crystal & space group & case & method & remark & result & measured \\
\hline
ZnAu$_{2}$PbSn$_{2}$ & No. 160 & - & r²SCAN & - & D(E) averaged from about 0.2 eV below to about 0.2 eV above E$_{F}$ 0.373 states/eV per atom & - \\
ordered Hf$_{0.5}$Ti$_{0.5}$Si$_{2}$ & No. 38 & biaxially strained by +1.5% in the (001) plane & GGA-PBE & - & D(E) averaged from about 0.2 eV below to about 0.2 eV above E$_{F}$ 0.261 states/eV per atom; energy difference ΔE with respect to the unstrained lattice 6.128 meV/atom; mean in-plane stress (negative in compression) 4.288 GPa & - \\
HfTiN & Cmmm & - & PW91 & - & D(E) averaged from about 0.2 eV below to about 0.2 eV above E$_{F}$ 0.464 states/eV per atom & - \\
SrCaFeTaO$_{6}$ & No. 216 & - & GGA-PBEsol & - & D(E) averaged from about 0.2 eV below to about 0.2 eV above E$_{F}$ 0.285 states/eV per atom; near-E$_{F}$ spin polarization 5.50 %; maximum site-projected spin moment 3.687 μB & - \\
PdCuAuGe & F-43m & at 5 GPa & r²SCAN & - & D(E) averaged from about 0.2 eV below to about 0.2 eV above E$_{F}$ 0.292 states/eV per atom; avg. Fermi velocity v$_{F}$ 9.457 10⁵ m/s & - \\
Co & No. 225 & - & PBE+rVV10L & - & D(E) averaged from about 0.2 eV below to about 0.2 eV above E$_{F}$ 1.178 states/eV per atom; avg. Fermi velocity v$_{F}$ 3.702 10⁵ m/s; near-E$_{F}$ spin polarization -74.28 %; Voigt–Reuss–Hill shear modulus 105.6 GPa; Hill-averaged Young's modulus 273.6 GPa; elastic stiffness c11 304.4 GPa & Young's modulus = 199.7 GPa (β (fcc), 298 K), C11 = 225 GPa (298 K); Co (P63/mmc): shear modulus = 75 GPa \\
MoPd2NiGe2 & P-4m2 & -2.4% biaxial strain in the (100) plane, other dimensions held & GGA-PBEsol & doubtful: the cells may differ in a second way, such as a distortion that only some of them made, so their differences needn't come from the stated change & D(E) averaged from about 0.2 eV below to about 0.2 eV above E$_{F}$ 0.927 states/eV per atom; energy difference ΔE with respect to the unstrained lattice 21.64 meV/atom & - \\
perovskite-type YRh3B & Pm-3m & +3% biaxial strain in the (110) plane & GGA-PBEsol & - & D(E) averaged from about 0.2 eV below to about 0.2 eV above E$_{F}$ 0.707 states/eV per atom; energy difference ΔE with respect to the unstrained lattice 25.96 meV/atom; mean in-plane stress (negative in compression) 9.416 GPa & - \\
PdNi$_{3}$Ge$_{2}$Si$_{2}$ & No. 6 & biaxially strained by -1.5% in the (010) plane & AM05 & - & D(E) averaged from about 0.2 eV below to about 0.2 eV above E$_{F}$ 0.288 states/eV per atom & - \\
VNbO$_{4}$ & No. 119 & - & GGA-PBE & - & D(E) averaged from about 0.2 eV below to about 0.2 eV above E$_{F}$ 0.542 states/eV per atom; near-E$_{F}$ spin polarization 89.66 %; maximum site-projected spin moment 1.641 μB & - \\
WReS2Te2 & P-6m2 & - & optB88-vdW & - & D(E) averaged from about 0.2 eV below to about 0.2 eV above E$_{F}$ 0.311 states/eV per atom & - \\
NbMoS$_{4}$ & - & 2D slab & GFN1-xTB (tight binding) & - & D(E) averaged from about 0.2 eV below to about 0.2 eV above E$_{F}$ 0.828 states/eV per atom & - \\
Ti$_{4}$CoAlN$_{2}$ & No. 187 & -3% uniaxial strain parallel to [0001] & WC & - & D(E) averaged from about 0.2 eV below to about 0.2 eV above E$_{F}$ 0.688 states/eV per atom; energy difference ΔE with respect to the unstrained lattice 9.928 meV/atom; uniaxial stress σ (positive in tension) -8.756 GPa & - \\
KLaNb2O6 & P4/mmm & +3.6% shear strain between [001] and [100] & r²SCAN & - & D(E) averaged from about 0.2 eV below to about 0.2 eV above E$_{F}$ 0.288 states/eV per atom; energy difference ΔE with respect to the unstrained lattice 3.488 meV/atom; shear stress 2.411 GPa & - \\
GaAlPSb & R3m & -2.25% biaxial strain in the (0001) plane, other dimensions held & LDA & doubtful & D(E) averaged from about 0.2 eV below to about 0.2 eV above E$_{F}$ 0.036 states/eV per atom & - \\
PbSi$_{2}$CGe$_{2}$ & No. 44 & in the unit cell of SnSi$_{2}$CGe$_{2}$ & r²SCAN & - & D(E) averaged from about 0.2 eV below to about 0.2 eV above E$_{F}$ 0.015 states/eV per atom & - \\